DFT results

- rhombohedral AlAg [R-3m, rhombohedral]: PBEsol ρ 6.909 g/cm^3, mean distance to the closest neighbouring atom 2.769 Å, unit-cell edge length a 2.918 Å, lattice parameter c 13.18 Å, average nearest-neighbor distance at the 12-coordinate Ag site 2.844 Å
- tetragonal Ru2GeTa [P4/mmm, tetragonal]: PBEsol ρ 13.02 g/cm^3
- tetragonal Ag2AlGaTe4 [I-4, tetragonal]: PBEsol ρ 5.718 g/cm^3, mean distance to the closest neighbouring atom 2.662 Å, unit-cell edge length a 6.277 Å, lattice parameter c 12.13 Å, avg. distance from Ga to its 4 NNs 2.638 Å, avg. distance from Al to its 4 NNs 2.635 Å
- cubic Ga4SbAs3 [P-43m, cubic]: PBEsol ρ 5.382 g/cm^3, mean distance to the closest neighbouring atom 2.489 Å, unit-cell edge length a 5.779 Å, avg. distance from Sb to its 4 NNs 2.586 Å, avg. distance from As to its 4 NNs 2.475 Å
- cubic potassium hexafluoronickelate(IV) [Fm-3m, cubic]: r2SCAN ρ 3.233 g/cm^3, mean distance to the closest neighbouring atom 2.020 Å, unit-cell edge length a 8.018 Å, average nearest-neighbor distance at the 6-coordinate Ni site 1.784 Å; vs observed: a = 8.11 Å (cubic)
- tetragonal GaBP2 [P-4m2, tetragonal]: PBEsol ρ 3.824 g/cm^3, mean distance to the closest neighbouring atom 2.130 Å, unit-cell edge length a 3.479 Å, lattice parameter c 10.22 Å, average nearest-neighbor distance at the 4-coordinate B site 2.045 Å
- tetragonal SnMoSe4 [I-4, tetragonal]: PBEsol ρ 4.931 g/cm^3, mean distance to the closest neighbouring atom 2.402 Å, unit-cell edge length a 5.684 Å, lattice parameter c 11.06 Å, average nearest-neighbor distance at the 4-coordinate Mo site 2.332 Å
- cubic RuCoSi [F-43m, cubic]: PBEsol ρ 7.779 g/cm^3, mean distance to the closest neighbouring atom 2.354 Å, unit-cell edge length a 5.436 Å, average nearest-neighbor distance at the 4-coordinate Ru site 2.354 Å
- BAlP2 [P-4m2]: PBEsol ρ 2.636 g/cm^3, mean distance to the closest neighbouring atom 2.111 Å, unit-cell edge length a 3.470 Å, lattice parameter c 5.217 Å, average nearest-neighbor distance at the 4-coordinate B site 2.043 Å
- hexagonal Hf3TaB8 [P6/mmm, hexagonal]: PBEsol ρ 11.65 g/cm^3, mean distance to the closest neighbouring atom 2.019 Å, unit-cell edge length a 6.225 Å, lattice parameter c 3.409 Å, avg. distance from Hf to its 12 NNs 2.479 Å, avg. distance from Ta to its 12 NNs 2.469 Å
- aluminum antimonide, biaxial ε∥ = +1.5%, (001) plane: PBEsol ρ 4.177 g/cm^3, mean distance to the closest neighbouring atom 2.679 Å, shortest Al–neighbor distance in the first coordination shell 2.679 Å, maximum first-shell Al–neighbour separation r_max 2.679 Å, perpendicular strain ε⊥ along the (001) normal -1.548 %; vs observed: unstrained AlSb (cubic, F-43m): density = 4.26 g/cm³ (298 K)
- SrZn2As2 [P-3m1]: PBEsol ρ 5.596 g/cm^3, mean distance to the closest neighbouring atom 2.640 Å, unit-cell edge length a 4.190 Å, lattice parameter c 7.187 Å, average nearest-neighbor distance at the 4-coordinate Zn site 2.538 Å; vs observed: a = 4.223, c = 7.268 Å (powder X-ray diffraction)
- cubic WSi [Pm-3m, cubic]: PBEsol ρ 12.61 g/cm^3, mean distance to the closest neighbouring atom 2.627 Å, unit-cell edge length a 3.033 Å, average nearest-neighbor distance at the 8-coordinate W site 2.627 Å
- rock-salt CdTe [Fm-3m]: PBEsol ρ 7.371 g/cm^3, mean distance to the closest neighbouring atom 3.001 Å, unit-cell edge length a 6.003 Å, minimum distance from Cd to any other atom 3.001 Å; vs observed: CdTe (F-43m): density = 5.86 g/cm³ (300 K)
- rhombohedral LuTlSe2 [R-3m, rhombohedral]: r2SCAN ρ 7.942 g/cm^3, mean distance to the closest neighbouring atom 2.948 Å, unit-cell edge length a 4.088 Å, lattice parameter c 23.28 Å, average nearest-neighbor distance at the 6-coordinate Lu site 2.826 Å; vs observed: a = 4.11, c = 23.22 Å (α-NaFeO2 type)
- trigonal AuCuIn2 [P-3m1, trigonal]: PBEsol ρ 10.16 g/cm^3, mean distance to the closest neighbouring atom 2.656 Å, unit-cell edge length a 4.211 Å, lattice parameter c 5.216 Å, average nearest-neighbor distance at the 6-coordinate In site 2.761 Å
- Al2BSb3 [I-4m2]: PBEsol ρ 4.736 g/cm^3, mean distance to the closest neighbouring atom 2.500 Å, unit-cell edge length a 4.097 Å, lattice parameter c 17.97 Å, average nearest-neighbor distance at the 4-coordinate Sb site 2.542 Å
- tetragonal In2AlP2Sb [I-4m2, tetragonal]: PBEsol ρ 4.649 g/cm^3, mean distance to the closest neighbouring atom 2.525 Å, unit-cell edge length a 4.209 Å, lattice parameter c 17.76 Å, average nearest-neighbor distance at the 4-coordinate In site 2.657 Å
- orthorhombic TiMo [Cmmm, orthorhombic]: PBEsol ρ 7.756 g/cm^3, mean distance to the closest neighbouring atom 2.640 Å, unit-cell edge length a 3.138 Å, length of lattice vector b 4.622 Å, lattice parameter c 4.246 Å, average nearest-neighbor distance at the 8-coordinate Ti site 2.717 Å
- InAl2P2As [I-4m2]: PBEsol ρ 3.714 g/cm^3, mean distance to the closest neighbouring atom 2.421 Å, unit-cell edge length a 4.009 Å, lattice parameter c 17.00 Å, average nearest-neighbor distance at the 4-coordinate In site 2.528 Å
- trigonal HfNbCN [P3m1, trigonal]: PBEsol ρ 10.99 g/cm^3, mean distance to the closest neighbouring atom 2.221 Å, unit-cell edge length a 3.103 Å, lattice parameter c 5.389 Å, average nearest-neighbor distance at the 6-coordinate Nb site 2.219 Å
- tetragonal YInN2 [P-4m2, tetragonal]: PBEsol ρ 5.797 g/cm^3, mean distance to the closest neighbouring atom 2.199 Å, unit-cell edge length a 3.650 Å, lattice parameter c 4.982 Å, average nearest-neighbor distance at the 4-coordinate In site 2.187 Å
- tetragonal RhCuAl2 [P4/mmm, tetragonal]: PBEsol ρ 7.013 g/cm^3, mean distance to the closest neighbouring atom 2.567 Å, unit-cell edge length a 2.962 Å, lattice parameter c 5.947 Å, average nearest-neighbor distance at the 8-coordinate Cu site 2.566 Å
- marcasite-type iron diselenide [Pnnm, orthorhombic]: PBEsol ρ 7.435 g/cm^3, mean distance to the closest neighbouring atom 2.330 Å, unit-cell edge length a 4.726 Å, length of lattice vector b 5.694 Å, lattice parameter c 3.549 Å, average nearest-neighbor distance at the 3-coordinate Se site 2.339 Å; vs observed: density = 7.2 g/cm³ (ferroselite, directly measured, natural mineral), a = 4.801, b = 5.787, c = 3.586 Å (single crystal, on the paper's own axes)
- rock-salt strontium sulfide, biaxial ε∥ = +1.2%, (001) plane: PBEsol ρ 3.664 g/cm^3, mean distance to the closest neighbouring atom 2.973 Å, shortest S–neighbor distance in the first coordination shell 2.973 Å, maximum first-shell S–neighbour separation r_max 3.020 Å, perpendicular strain ε⊥ along the (001) normal -0.359 %; vs observed: unstrained SrS (NaCl type, Fm-3m): density = 3.7 g/cm³
- MoRuRhAl [P4mm]: r2SCAN ρ 9.765 g/cm^3, mean distance to the closest neighbouring atom 2.592 Å, unit-cell edge length a 2.864 Å, lattice parameter c 6.779 Å, average nearest-neighbor distance at the 14-coordinate Mo site 2.855 Å
- cubic YHg [Pm-3m, cubic]: PBEsol ρ 9.750 g/cm^3, mean distance to the closest neighbouring atom 3.176 Å, unit-cell edge length a 3.667 Å, average nearest-neighbor distance at the 8-coordinate Hg site 3.176 Å; vs observed: a = 3.677 Å (CsCl type)
- orthorhombic CsSn [Cmcm, orthorhombic]: PBEsol ρ 4.393 g/cm^3, mean distance to the closest neighbouring atom 3.387 Å, unit-cell edge length a 5.915 Å, length of lattice vector b 14.19 Å, lattice parameter c 4.533 Å, average nearest-neighbor distance at the 15-coordinate Cs site 4.381 Å
- cubic silver bromide [F-43m, cubic]: r2SCAN ρ 5.130 g/cm^3, mean distance to the closest neighbouring atom 2.703 Å, unit-cell edge length a 6.241 Å, average nearest-neighbor distance at the 4-coordinate Ag site 2.703 Å; vs observed: AgBr (Fm-3m): density = 6.47 g/cm³ (single crystal, 293 K)
- rock-salt lead(II) sulfide: PBEsol ρ 7.727 g/cm^3, mean distance to the closest neighbouring atom 2.951 Å, unit-cell edge length a 5.903 Å, average nearest-neighbor distance at the 6-coordinate S site 2.951 Å; vs observed: density = 7.5 g/cm³ (300 K), a = 5.94 Å (295 K, synchrotron X-ray powder diffraction)
- Cr3Si-type Nb3Os: PBEsol ρ 11.67 g/cm^3, mean distance to the closest neighbouring atom 2.631 Å, unit-cell edge length a 5.111 Å, average nearest-neighbor distance at the 12-coordinate Os site 2.857 Å; vs observed: density = 11.59 g/cm³, a = 5.136 Å (arc-melted, annealed and quenched)
- hexagonal NbMo2CN2 [P-6m2, hexagonal]: PBEsol ρ 8.804 g/cm^3, mean distance to the closest neighbouring atom 2.178 Å, unit-cell edge length a 2.894 Å, lattice parameter c 8.447 Å, average nearest-neighbor distance at the 6-coordinate Mo site 2.173 Å